Q: What does PBEsol give for Sn₄Zn₂Se₅Te (space group P3m1)?
A: The crystallographic density Dx is 6.453 g/cc, the average nearest-neighbor distance ⟨dNN⟩ is 2.831 Å, the cell parameter a is 4.092 Å, the unit-cell edge length c is 20.02 Å and the mean distance between the zinc site and the 6 closest atoms is 2.749 Å.

Q: What does r2SCAN+D3(BJ) give for tungsten diselenide (WSe₂) (space group R-3m)?
A: The crystallographic density Dx is 9.305 g/cc, the average nearest-neighbor distance ⟨dNN⟩ is 2.544 Å, the cell parameter a is 3.315 Å, the unit-cell edge length c is 38.45 Å and the mean distance between the tungsten site and the 6 closest atoms is 2.544 Å.
As measured, WSe2 (P63/mmc) has a density of 9.2 g/cm³.

Task: estimate the r2SCAN result for InNi₂Co₂U (space group P-4m2).
Answer: crystallographic density Dx 11.82 g/cc, average nearest-neighbor distance ⟨dNN⟩ 2.561 Å, cell parameter a 4.889 Å and unit-cell edge length c 6.912 Å

Q: What does r2SCAN give for AlAg₆Zr (space group P4/mmm)?
A: The crystallographic density Dx is 8.902 g/cc, the average nearest-neighbor distance ⟨dNN⟩ is 2.848 Å, the cell parameter a is 4.845 Å, the unit-cell edge length c is 6.082 Å and the mean distance between the silver site and the 12 closest atoms is 2.985 Å.

Task: estimate the r2SCAN result for tetragonal lutetium pyrogermanate.
Answer: crystallographic density Dx 7.288 g/cc, average nearest-neighbor distance ⟨dNN⟩ 1.829 Å, cell parameter a 6.725 Å, unit-cell edge length c 12.23 Å and mean distance between the lutetium site and the 7 closest atoms 2.291 Å
When it is measured, a = 6.728, c = 12.225 Å.

Task: estimate the PBEsol result for cubic MoBaO₃.
Answer: crystallographic density Dx 7.237 g/cc, average nearest-neighbor distance ⟨dNN⟩ 2.172 Å, cell parameter a 4.011 Å and mean distance between the barium site and the 12 closest atoms 2.836 Å
Experiment gives it a density of 7.08 g/cm³ (cubic perovskite, theoretical density) and a = 4.04 Å (cubic perovskite).

Q: What does PBEsol give for Ga₃Ca₂Sr₂GeN₄ (space group Pm)?
A: The crystallographic density Dx is 4.891 g/cc, the average nearest-neighbor distance ⟨dNN⟩ is 2.057 Å, the cell parameter a is 7.345 Å, the b lattice parameter is 3.651 Å, the unit-cell edge length c is 7.510 Å and the angle between the a and c axes of the conventional cell is 90.18 deg.

Q: What does r2SCAN+rVV10 give for W₂ZrSeS₅ (space group Cm)?
A: The crystallographic density Dx is 6.467 g/cc, the average nearest-neighbor distance ⟨dNN⟩ is 2.398 Å, the cell parameter a is 5.743 Å, the b lattice parameter is 10.44 Å, the unit-cell edge length c is 5.979 Å and the angle between the a and c axes of the conventional cell is 90.21 deg.